DFT results

Q: What does PBEsol give for WAsBr [P3m1]?
A: The density of electronic states g(E) within roughly 0.4 eV on either side of the Fermi level is 0.447 states/eV per atom.

Q: What does PBEsol give for MnP [Pnma] (on the lattice of MnAs)?
A: The density of electronic states g(E) within roughly 0.4 eV on either side of the Fermi level is 0.663 states/eV per atom, the spin polarisation near the Fermi level is -42.04 % and the maximum spin magnetic moment on a single atom is 1.743 Bohr magnetons.
When unstrained MnP (Pnma) is measured, the ordered moment is 1.3 μB (for Mn).

Task: estimate the PBE+SOC result for Ti5ZrN6 [C2/m] ((001) biaxial strain, ε = +2%).
Answer: density of electronic states g(E) within roughly 0.4 eV on either side of the Fermi level 0.440 states/eV per atom

Task: estimate the r²SCAN+SOC result for Ge5C7 [P3m1] ((0001) biaxial strain, ε = -3%).
Answer: density of electronic states g(E) within roughly 0.4 eV on either side of the Fermi level 0.137 states/eV per atom

Q: What does PBEsol give for Al2Cu9Ni [P-3m1] (external pressure of 2.5 GPa)?
A: The density of electronic states g(E) within roughly 0.4 eV on either side of the Fermi level is 0.368 states/eV per atom.

Task: estimate the LDA result for CuCoTe4 [P21/c] ((001) biaxial strain, ε = -1.5%).
Answer: density of electronic states g(E) within roughly 0.4 eV on either side of the Fermi level 0.419 states/eV per atom, E(ε) − E(0) 6.164 meV per atom and mean in-plane stress (negative in compression) -3.199 GPa

Task: estimate the r²SCAN+D3(BJ) result for In2PI [P3m1] (external pressure of 6 GPa).
Answer: density of electronic states g(E) within roughly 0.4 eV on either side of the Fermi level 0.210 states/eV per atom

Q: What does vdW-DF-cx give for Ir2CoRuSi8 [P2/m] (-3% uniaxial deformation along [010])?
A: The density of electronic states g(E) within roughly 0.4 eV on either side of the Fermi level is 0.421 states/eV per atom.

Task: estimate the revPBE result for HfTi7N8 [P2/m].
Answer: density of electronic states g(E) within roughly 0.4 eV on either side of the Fermi level 0.403 states/eV per atom

Task: estimate the PBE result for In8N7As [Cm].
Answer: density of electronic states g(E) within roughly 0.4 eV on either side of the Fermi level 0.058 states/eV per atom

Q: What does PBE give for Al10Cu4Ru [R-3m]?
A: The density of electronic states g(E) within roughly 0.4 eV on either side of the Fermi level is 0.342 states/eV per atom.

Q: What does PBEsol give for Ga6SbBi5 [Pmm2]?
A: The density of electronic states g(E) within roughly 0.4 eV on either side of the Fermi level is 0.097 states/eV per atom.

Q: What does r²SCAN give for TaC [P3m1] (external pressure of 8 GPa)?
A: The density of electronic states g(E) within roughly 0.4 eV on either side of the Fermi level is 0.365 states/eV per atom.

Q: What does PBE give for TaZr2HfN4 [P3m1]?
A: The density of electronic states g(E) within roughly 0.4 eV on either side of the Fermi level is 0.323 states/eV per atom.

Task: estimate the r²SCAN result for Fe5Pt3Ni4 [Pm] (+2.4% biaxial strain in the (001) plane).
Answer: density of electronic states g(E) within roughly 0.4 eV on either side of the Fermi level 0.703 states/eV per atom, spin polarisation near the Fermi level -59.96 % and maximum spin magnetic moment on a single atom 3.232 Bohr magnetons

Q: What does r²SCAN give for ordered Ta1.5Nb0.5VN3 [P321] (remark: doubtful)?
A: The density of electronic states g(E) within roughly 0.4 eV on either side of the Fermi level is 0.190 states/eV per atom.

Task: estimate the PBEsol result for simple cubic Bi (input structure in space group P21/m).
Answer: density of electronic states g(E) within roughly 0.4 eV on either side of the Fermi level 0.605 states/eV per atom and total-energy difference E − E_Pm-3m -1.88 meV per atom

Task: estimate the r²SCAN result for SnVS4 [Imma].
Answer: density of electronic states g(E) within roughly 0.4 eV on either side of the Fermi level 0.427 states/eV per atom, spin polarisation near the Fermi level 70.18 % and maximum spin magnetic moment on a single atom 1.139 Bohr magnetons

Task: estimate the PBE result for Ru3Sr2BaO9 [P4/mmm] (-3% uniaxial deformation along [100]).
Answer: density of electronic states g(E) within roughly 0.4 eV on either side of the Fermi level 0.575 states/eV per atom, spin polarisation near the Fermi level -2.44 % and maximum spin magnetic moment on a single atom 1.368 Bohr magnetons

Q: What does LDA give for MoSeTe [P21/m] ((001) biaxial strain, ε = +1.6%)?
A: The density of electronic states g(E) within roughly 0.4 eV on either side of the Fermi level is 0.390 states/eV per atom.

Task: estimate the PBEsol result for RuCo3 [P-6m2] (at 20 GPa).
Answer: density of electronic states g(E) within roughly 0.4 eV on either side of the Fermi level 1.070 states/eV per atom and maximum spin magnetic moment on a single atom 1.506 Bohr magnetons

Q: What does PBE give for La4B2N5 [C2/m]?
A: The density of electronic states g(E) within roughly 0.4 eV on either side of the Fermi level is 0.141 states/eV per atom.

Task: estimate the optB88-vdW result for PtTaSe4 [C2/c].
Answer: density of electronic states g(E) within roughly 0.4 eV on either side of the Fermi level 0.502 states/eV per atom

Task: estimate the PBE result for VCoSi [Pnma] (remark: doubtful: the average over energy may be far from the value at the Fermi level itself, and can even change the other way).
Answer: density of electronic states g(E) within roughly 0.4 eV on either side of the Fermi level 0.796 states/eV per atom

Q: What does r²SCAN+SOC give for Ti4Zr3N7 [C2/m] (-1.6% uniaxial deformation along [001])?
A: The density of electronic states g(E) within roughly 0.4 eV on either side of the Fermi level is 0.388 states/eV per atom.

Q: What does vdW-DF give for Cu3Sr2O4Br2 [I4/mmm] (-0.5% uniaxial deformation along [001])?
A: The density of electronic states g(E) within roughly 0.4 eV on either side of the Fermi level is 0.308 states/eV per atom and the maximum spin magnetic moment on a single atom is 0.000 Bohr magnetons.

Q: What does GFN1-xTB (tight binding) give for NbTi3O8 [P2/m] ((100) biaxial strain, ε = +3%)?
A: The density of electronic states g(E) within roughly 0.4 eV on either side of the Fermi level is 0.336 states/eV per atom, the E(ε) − E(0) is 12.25 meV per atom and the mean in-plane stress (negative in compression) is 6.837 GPa.

Q: What does LDA give for NbZrO4 [Pmmn] (remark: doubtful)?
A: The density of electronic states g(E) within roughly 0.4 eV on either side of the Fermi level is 0.514 states/eV per atom.

Q: What does PBE give for ordered TiNiGe0.25Si0.75 [Pm] (external pressure of 8 GPa)?
A: The density of electronic states g(E) within roughly 0.4 eV on either side of the Fermi level is 0.499 states/eV per atom.

Q: What does r²SCAN give for Sn6As3I2Cl [C2/m] (external pressure of 1.5 GPa)?
A: The density of electronic states g(E) within roughly 0.4 eV on either side of the Fermi level is 0.115 states/eV per atom.

Task: estimate the PBE result for HfTi3V2N6 [Pmm2].
Answer: density of electronic states g(E) within roughly 0.4 eV on either side of the Fermi level 0.559 states/eV per atom

Task: estimate the PBEsol result for Pd2PtFe9 [P4/mmm] ((001) biaxial strain, ε = -1%).
Answer: density of electronic states g(E) within roughly 0.4 eV on either side of the Fermi level 1.145 states/eV per atom, spin polarisation near the Fermi level -44.44 %, maximum spin magnetic moment on a single atom 2.683 Bohr magnetons, E(ε) − E(0) 0.749 meV per atom and mean in-plane stress (negative in compression) -1.038 GPa